PBE run on Cu2MgSe2 (space group P-4m2), uniaxial strain ∥ [100]: +1% finished: E(ε) − E(0) = 0.343 meV atom⁻¹, uniaxial stress (tension positive) = 0.592 GPa
PBEsol run on cubic RbPbBr3 (space group Pm-3m) finished: electron band mass = 0.18 mₑ
PBEsol run on In6N5P (space group P3m1) finished: mean atomic volume = 16.9 A^3/atom
SCAN run on Lu3TaO7 (space group Cmmm) (remark: doubtful: it includes the strain energy of another functional's geometry) finished: heat of formation = -3.71 eV/atom
HSEsol run on alpha-cristobalite-like CO2 finished: calculated Eg^dir = 8.986 eV
PW91 run on NbAlSr2O6 (space group P4/mmm), (100) in-plane biaxial strain of -3% (remark: doubtful) finished: electron band mass = 0.41 mₑ
rigid-ion Morse (force field) run on MgGeO3 (space group Cm), uniaxial strain ∥ [100]: +1% finished: mean atomic volume = 10.9 A^3/atom; vs experiment: unstrained MgGeO3 (C2/c): volume 10.88 Å³/atom (293 K, diffraction)
PBEsol run on Al4RhPt (space group P4/mmm), uniaxial strain ∥ [100]: +1.5% finished: lattice parameter c = 5.532 Å, density = 6.548 g/cc, average nearest-neighbor distance = 2.548 Å, minimum distance from Pt to its nearest neighbors = 2.562 Å, longest Pt bond length in the first coordination shell = 2.766 Å, ⟨ε⊥⟩ = -0.213 %
PBEsol run on Al4AsP3 (space group P-43m), (111) in-plane biaxial strain of +1.5% finished: unit-cell parameter a = 5.567 Å, density = 2.655 g/cc, average nearest-neighbor distance = 2.392 Å, minimum distance from As to its nearest neighbors = 2.437 Å, longest As bond length in the first coordination shell = 2.457 Å, strain perpendicular to the (111) plane = -0.827 %
rev-vdW-DF2 run on alpha-MoTe2, (0001) in-plane biaxial strain of +2% finished: unit-cell parameter a = 3.605 Å, lattice parameter c = 13.92 Å, density = 7.446 g/cc, average nearest-neighbor distance = 2.745 Å, minimum distance from Te to its nearest neighbors = 2.745 Å, longest Te bond length in the first coordination shell = 2.745 Å; vs experiment: unstrained MoTe2 (2H (α), P63/mmc): a = 3.522 Å; unstrained MoTe2 (P63/mmc): density 7.7 g/cm³
LDA run on AgLaO3 (space group Pm-3m) finished: density of states within about 0.2 eV of the Fermi energy = 0.173 states/eV per atom
PBE run on Co8Nb3Ta (space group R3m), uniaxial strain ∥ [0001]: -0.8% finished: calculated E_gap = 0.00 eV
PBEsol run on Cu2GeTe3 (space group Imm2), -2% biaxial strain in the (100) plane finished: mean atomic volume = 25.7 A^3/atom
MACE-MPA-0+D3(BJ) (machine-learned potential) run on Sn5S9Se (space group P3m1) (remark: without LO-TO splitting) finished: top zone-centre optical mode = 351 1/cm
PBE run on GaIn2LuO6 (space group R3) (remark: doubtful) finished: lattice parameter c = 14.53 Å, ⟨d⟩ from the Lu site to its 6 NNs = 2.252 Å
MACE-MPA-0 (machine-learned potential) run on Co5Pd3Si8 (space group Cm) finished: mean atomic volume = 12.8 A^3/atom